Simulation summary

| compound | space group | case | measured | functional | remark | result |
|---|---|---|---|---|---|---|
| rhombohedral AgTmS<sub>2</sub> | R-3m | - | - | DFT (PBEsol) | - | crystal density 7.183 g/cm³; mean nearest-neighbour distance 2.705 Å; unit-cell edge length a 3.965 Å; c-axis length 17.37 Å; avg. NN distance at the Ag site (6 neighbors) 2.714 Å |
| AuAsSe | P21/m | at 3 GPa | - | DFT (PBEsol) | - | theoretical energy band gap 0.00 eV |
| AuGa | Pnma | - | - | DFT (PBEsol) | - | formation energy -0.26 eV atom⁻¹ |
| monoclinic Cd<sub>2</sub>SnZn<sub>2</sub>Te<sub>5</sub> | Cc | - | - | PET-MAD-S 1.6 (machine-learned potential) | - | formation energy -0.44 eV atom⁻¹ |
| monoclinic NiCu<sub>6</sub> | C2/m | ε_[010] = +1.5%, uniaxial | - | r2SCAN meta-GGA | - | average volume per atom 11.3 Å³ per atom |
| Ga2TeSe | P-6m2 | P-6m2 order with 0% unlike pairs | - | MACE-MPA-0+D3(BJ) (machine-learned potential) | - | relative energy vs. the P-6m2 ordering with 33% heteroatomic pairs 12.04 meV per atom |
| rhombohedral BaGeS<sub>2</sub>O<sub>8</sub> | R-3m | - | - | r2SCAN0 | - | theoretical energy band gap 6.21 eV |
| monoclinic Lu<sub>2</sub>TaNbO<sub>8</sub> | P2 | - | - | DFT (PBEsol) | - | median photon energy of the optical transitions 8.138 eV |
| IrC6N6H3 | P-31m | - | - | MGGAC | doubtful | conduction-band effective mass 1.21 m0 |
| tetragonal Pb<sub>3</sub>Zn<sub>2</sub>S<sub>5</sub> | I-4m2 | - | - | LAK | - | hole effective mass m<sub>h</sub>* harmonically averaged over directions 0.788 m0 |
| rhombohedral carbonyl sulfide | R3m | -1% (10-10) biaxial strain | - | HSE06+D3 | - | average volume per atom 22.6 Å³ per atom |
| FeMgSe | P-3m1 | - | - | SOGGA | - | net magnetic moment μ 0.77 μB per atom |
| tetragonal Zr<sub>5</sub>Se<sub>4</sub> | I4/m | - | - | r2SCAN meta-GGA | - | near-Fermi-level density of states (DOS, window half-width ≈ 0.2 eV) 0.624 states/eV per atom |
| monoclinic GdYO<sub>4</sub> | Cm | - | - | DFT (PBEsol) | - | unit-cell edge length a 6.564 Å; lattice parameter b 3.825 Å; c-axis length 6.208 Å; crystal density 6.664 g/cm³; mean nearest-neighbour distance 1.993 Å |
| Lu3Si7 | Cmmm | - | - | MACE-MPA-0 (machine-learned potential) | - | average volume per atom 17.7 Å³ per atom |
| orthorhombic Hf<sub>2</sub>Ag | Cmmm | - | - | r2SCAN meta-GGA | - | bulk modulus B 115 GPa |
| tetragonal Ta<sub>2</sub>Ge | I4/mmm | - | - | r2SCAN meta-GGA | - | near-Fermi-level density of states (DOS, window half-width ≈ 0.2 eV) 0.417 states/eV per atom; mean carrier speed at the Fermi energy 5.777 10⁵ m/s; isotropic shear modulus μ (Hill approximation) 97.75 GPa; Young's modulus (Voigt–Reuss–Hill average) 251.6 GPa; single-crystal elastic constant C11 300.6 GPa; single-crystal elastic constant C12 146.8 GPa |
| tetragonal EuCuSF | P4/nmm | under uniaxial strain of +2% in the [001] direction, other dimensions fixed | - | DFT-LDA | - | largest on-site spin moment 6.744 μB |
| TiFePb | Cmcm | - | - | PBEsol+DMFT | - | highest long-lived on-site d-electron moment in the paramagnetic (PM) phase 0.705 μB; largest instantaneous d-shell moment m<sub>inst</sub> 1.878 μB; mass enhancement m*/m 1.717 |
| monoclinic C<sub>8</sub>H<sub>18</sub>As<sub>2</sub>O<sub>4</sub> | C2/m | - | - | rVV10 | - | formation energy -0.36 eV atom⁻¹ |
| tetragonal Mn<sub>4</sub>Pt<sub>5</sub> | I4/mmm | - | - | PET-OMat-S (machine-learned potential) | not the ground state; without LO-TO splitting | highest-frequency Γ mode without LO–TO splitting 254 1/cm |
| C4H10NO5Re | Pca21 | at 2 GPa | C4H10NO5Re (Pca21) at ambient pressure: volume = 9.40 Å³/atom (100 K, diffraction) | HSE06+D3 | - | average volume per atom 8.6 Å³ per atom |
| rhombohedral Cd<sub>3</sub>Hg<sub>2</sub>SSe<sub>4</sub> | R3m | ε_[0001] = +2%, uniaxial | - | r2SCAN meta-GGA | - | E<sub>strained</sub> − E<sub>unstrained</sub> 2.013 meV per atom; uniaxial tensile stress (negative in compression) 1.208 GPa |
| tetragonal Nb<sub>4</sub>RuCo<sub>4</sub>Ni | P4/mmm | - | - | DFT (PBEsol) | doubtful | formation energy -0.07 eV atom⁻¹ |